Computed values

Au$_{4}$CuMgZn$_{2}$ (R$\bar{3}$m, #166) by DFT (r2SCAN) -> average volume per atom 15.7 Å³/atom
Ba$_{2}$IrRh$_{3}$Sn$_{4}$ (P$\bar{4}$m2, #115) by DFT (r2SCAN) -> average volume per atom 23.3 Å³/atom
Ga$_{2}$Mg$_{3}$Zn$_{4}$ (C2/m, #12) by DFT (r2SCAN) -> average volume per atom 17.1 Å³/atom
BaLa$_{2}$Sb$_{2}$ (P4/mbm, #127) by r2SCAN+rVV10 -> average volume per atom 34.9 Å³/atom
Au$_{2}$Ba$_{8}$S (C2/m, #12) by DFT (r2SCAN) -> average volume per atom 51.2 Å³/atom
F$_{3}$K$_{3}$O$_{3}$W (R3, #146) by DFT (r2SCAN) -> average volume per atom 17.1 Å³/atom
Ag$_{7}$Yb$_{2}$ (Cmcm, #63) by DFT (r2SCAN) -> average volume per atom 20.1 Å³/atom
gratonite As$_{4}$Pb$_{9}$S$_{15}$ by r2SCAN+rVV10 -> average volume per atom 25.4 Å³/atom [measured: volume 25.38 Å³/atom (diffraction)]
AuPdTi$_{2}$ (P4/mmm, #123) by DFT (r2SCAN) -> average volume per atom 16.1 Å³/atom
CaPt4Sb2 (P42/mnm) by DFT (r2SCAN) -> average volume per atom 19.6 Å³/atom
Br$_{4}$K$_{2}$O$_{2}$U (C2/m, #12) by r2SCAN+rVV10 -> average volume per atom 28.0 Å³/atom
Cu$_{3}$GaGe$_{4}$Y$_{2}$ (P$\bar{4}$m2, #115) by DFT (r2SCAN) -> average volume per atom 17.3 Å³/atom
Ca2MnPt3Si4 (P-4m2) by DFT (r2SCAN) -> average volume per atom 17.3 Å³/atom
C9H8MgN2O6 (Cc) by r2SCAN+rVV10 -> average volume per atom 9.4 Å³/atom
CePt$_{3}$Si (P4mm, #99) by DFT (r2SCAN) -> average volume per atom 18.4 Å³/atom
Ni7Pt5 (C2/m) by DFT (r2SCAN) -> average volume per atom 12.8 Å³/atom
C$_{2}$F$_{4}$ (tetrafluoroethylene) (P2$_{1}$/c, #14) by r2SCAN+rVV10 -> average volume per atom 11.7 Å³/atom
Cs$_{2}$Ga$_{6}$Ge$_{3}$Te$_{14}$ (P$\bar{3}$m1, #164) by r2SCAN+rVV10 -> average volume per atom 33.9 Å³/atom [measured: volume 33.63 Å³/atom (293 K, diffraction)]
Cl$_{3}$CoK (P6$_{3}$/mmc, #194) by r2SCAN+U -> average volume per atom 24.7 Å³/atom
Br$_{9}$Ge$_{2}$K$_{3}$Sn (P$\bar{3}$m1, #164) by r2SCAN+rVV10 -> average volume per atom 34.2 Å³/atom
Ti4CN2 (Cmcm) by DFT (r2SCAN) -> average volume per atom 10.6 Å³/atom
Cu$_{2}$IrO$_{9}$Sr$_{3}$ (P$\bar{3}$m1, #164) by DFT (r2SCAN) -> average volume per atom 11.8 Å³/atom
CsF$_{6}$LiPd (P312, #149) by DFT (r2SCAN) -> average volume per atom 17.4 Å³/atom
Cu$_{6}$GaSc$_{12}$ (Im$\bar{3}$, #204) by DFT (r2SCAN) -> average volume per atom 19.7 Å³/atom
Ir$_{3}$La$_{6}$Se (P2$_{1}$/m, #11) by DFT (r2SCAN) -> average volume per atom 30.0 Å³/atom
NbO$_{4}$Ta (P2/c, #13) by DFT (r2SCAN) -> average volume per atom 11.8 Å³/atom
B$_{2}$Fe$_{3}$ (P4/mbm, #127) by DFT (r2SCAN) -> average volume per atom 8.8 Å³/atom
HfZr3Nb8 (R3m) by DFT (r2SCAN) -> average volume per atom 20.1 Å³/atom
FeNi3P2 (Ibam) by DFT (r2SCAN) -> average volume per atom 11.1 Å³/atom
CuLa$_{3}$Si$_{2}$ (Pnma, #62) by DFT (r2SCAN) -> average volume per atom 26.4 Å³/atom
CaH$_{6}$LiRh (F$\bar{4}$3m, #216) by DFT (r2SCAN) -> average volume per atom 9.4 Å³/atom
CuNi$_{2}$RhSc$_{4}$ (R$\bar{3}$m, #166) by DFT (r2SCAN) -> average volume per atom 16.2 Å³/atom